Calculated properties

compound; symmetry; case; experimental value; method; result
α-Ga2O3; -; -; Ga2O3 (C2/m): volume 10.44 Å³/atom (273 K, diffraction); r2SCAN meta-GGA; cell volume per atom 9.7 Å^3/atom
monoclinic ordered GaAs0.6Sb0.4; C2, #5; (100) surface, 18.8 Å film; -; GGA-PBE; electron affinity 3.65 eV
trigonal V2ScKCs2O8; P3m1, #156; -; -; HSE06 hybrid DFT; theoretical bandgap 4.57 eV
monoclinic BaPSe3; P21/c, #14; -; -; GGA-PBE; shortest nearest-neighbor distance 2.204 angstrom